Calculated properties

Formula & Space group & Case & Method & Remark & Result & experiment \\
\hline
Tl2RbCsI4 & P2/m & - & HSE & - & a-axis length 9.032 Å; b-axis lattice constant 5.210 Å; lattice parameter c 9.040 Å & - \\
Zn2Pt2Ba & I4/mmm & strontium incorporated on the barium sublattice, 1 in 5 & r²SCAN & - & a-axis length 4.332 Å; lattice parameter c 11.01 Å; mean distance between the dopant and its 16 nearest neighbours 3.413 Å; lattice volume change on a per-atom basis -1.107 % & - \\
Ga7PAs5Sb & P1 & silicon incorporated on the gallium sublattice (site 3 of 7), 1 in 14 & r²SCAN & - & a-axis length 4.085 Å; b-axis lattice constant 6.962 Å; lattice parameter c 11.98 Å; mean distance between the dopant and its 4 nearest neighbours 2.361 Å; lattice volume change on a per-atom basis 0.081 % & - \\
TaMoS4 & P-6m2 & - & r2SCAN+rVV10 & - & a-axis length 3.253 Å; lattice parameter c 12.34 Å & - \\
L12 Ni3Mn & Pm-3m & molybdenum incorporated on the nickel sublattice, 16.7% Mo & r²SCAN & doubtful & a-axis length 3.610 Å; mean distance between the dopant and its 12 nearest neighbours 2.553 Å; lattice volume change on a per-atom basis 5.337 % & - \\
InYO3 & P63cm & tellurium incorporated on the indium sublattice, 1 in 6 & r²SCAN & - & a-axis length 6.306 Å; lattice parameter c 12.28 Å; mean distance between the dopant and its 5 nearest neighbours 2.195 Å; lattice volume change on a per-atom basis 1.005 % & - \\
AlPtNb6 & Pm-3 & - & r²SCAN & - & a-axis length 5.175 Å & - \\
VTaGe & Pnma & zirconium incorporated on the vanadium sublattice, 12.5% Zr & r²SCAN & - & a-axis length 6.648 Å; b-axis lattice constant 3.459 Å; lattice parameter c 8.107 Å; mean distance between the dopant and its 6 nearest neighbours 2.653 Å; lattice volume change on a per-atom basis 2.668 % & - \\
AgNCO & Cmcm & - & r2SCAN+rVV10 & - & a-axis length 3.564 Å; b-axis lattice constant 10.99 Å; lattice parameter c 5.843 Å & a = 3.88, b = 10.752, c = 5.804 Å (crystal structure redetermination, on the paper's own axes) \\
paramelaconite (Cu4O3) & - & chromium incorporated on the copper sublattice (2-fold site), 1 in 16 & r²SCAN & - & a-axis length 5.830 Å; lattice parameter c 9.883 Å; mean distance between the dopant and its 2 nearest neighbours 1.950 Å; lattice volume change on a per-atom basis 1.282 % & - \\
Zn2Ba2O2SeTe & P3m1 & - & HSE & - & a-axis length 4.249 Å; lattice parameter c 12.57 Å; ρ_calc 5.440 g/cm³; average nearest-neighbor distance 2.247 Å; shortest nearest-neighbor distance 1.891 Å & - \\
NiSi & Pmmn & carbon incorporated on the silicon sublattice, 1 in 16 & r²SCAN & doubtful: a label or description may not fit the structure that was computed & a-axis length 3.236 Å; b-axis lattice constant 2.924 Å & - \\
Ga4NAs2Sb & I-4 & - & r²SCAN & - & a-axis length 5.524 Å; lattice parameter c 10.83 Å & - \\
La2Hf & Immm & - & r²SCAN & - & a-axis length 3.445 Å; b-axis lattice constant 4.986 Å; lattice parameter c 10.62 Å; ρ_calc 8.307 g/cm³; average nearest-neighbor distance 3.354 Å; mean Hf–neighbor distance (12 nearest neighbors) 3.485 Å & - \\
Al3In5P7As & R3m & antimony incorporated on the phosphorus sublattice (site 6 of 7), 1 in 28 & r²SCAN & - & a-axis length 4.090 Å; lattice parameter c 80.44 Å; mean distance between the dopant and its 4 nearest neighbours 2.712 Å; lattice volume change on a per-atom basis 1.044 % & - \\
ZnN6 & P1 & boron incorporated on the zinc sublattice, 1 in 4 & HSE & - & a-axis length 5.369 Å; b-axis lattice constant 5.904 Å; lattice parameter c 7.281 Å; mean distance between the dopant and its 4 nearest neighbours 1.559 Å; lattice volume change on a per-atom basis -8.845 % & - \\
Si5C3 & I-42m & antimony incorporated on the silicon sublattice (4-fold site), 10% Sb & r²SCAN & doubtful: the cell may not be fully relaxed & a-axis length 4.719 Å; lattice parameter c 9.255 Å; mean distance between the dopant and its 4 nearest neighbours 2.417 Å; lattice volume change on a per-atom basis 3.575 % & - \\
CrTlO2Cl2 & Pmm2 & cobalt incorporated on the chromium sublattice, 1 in 4 & r2SCAN+rVV10 & - & a-axis length 3.425 Å; b-axis lattice constant 3.888 Å; lattice parameter c 8.146 Å; mean distance between the dopant and its 4 nearest neighbours 2.145 Å; lattice volume change on a per-atom basis -0.391 % & - \\
CuGa2AsSe2 & Cmc21 & - & HSE & - & a-axis length 11.98 Å; b-axis lattice constant 6.900 Å; lattice parameter c 6.610 Å; ρ_calc 5.300 g/cm³; average nearest-neighbor distance 2.408 Å; shortest nearest-neighbor distance 2.366 Å & - \\
HfZr4TiN6 & P4mm & - & r²SCAN & - & a-axis length 3.204 Å; lattice parameter c 13.60 Å & - \\
BiAuK2 & Cmcm & zinc incorporated on the gold sublattice, 12.5% Zn & r²SCAN & - & a-axis length 10.69 Å; b-axis lattice constant 8.107 Å; lattice parameter c 6.574 Å; mean distance between the dopant and its 2 nearest neighbours 2.711 Å; lattice volume change on a per-atom basis 0.250 % & - \\
tetragonal WO3 & P4/nmm & hafnium incorporated on the tungsten sublattice, 25% Hf & r²SCAN & - & a-axis length 5.420 Å; lattice parameter c 3.988 Å; mean distance between the dopant and its 5 nearest neighbours 2.038 Å & - \\
Ta2NbWC4 & R3m & - & r²SCAN & - & a-axis length 3.142 Å; lattice parameter c 30.74 Å; ρ_calc 13.02 g/cm³; average nearest-neighbor distance 2.209 Å; shortest nearest-neighbor distance 2.191 Å & - \\
Zn2LaGeN & Cmcm & - & r²SCAN & - & a-axis length 3.877 Å; b-axis lattice constant 12.01 Å; lattice parameter c 7.242 Å; ρ_calc 7.021 g/cm³; average nearest-neighbor distance 2.242 Å; mean N–neighbor distance (2 nearest neighbors) 1.995 Å & - \\